Calculations on CaCoOS (space group Cmc21) (+1.5% [010]/[100] shear strain) with r2SCAN meta-GGA yield a largest normal-mode wavenumber at the simulation cell's Brillouin-zone center of 646.1 1/cm, a largest atomic spin magnetic moment of 2.253 μB, a strain energy of 0.459 meV/atom and a shear stress component of 0.590 GPa. Measurements on unstrained CaCoOS (P63mc) find an ordered moment of 2.72 μB (for Co, 8 K, neutron powder diffraction).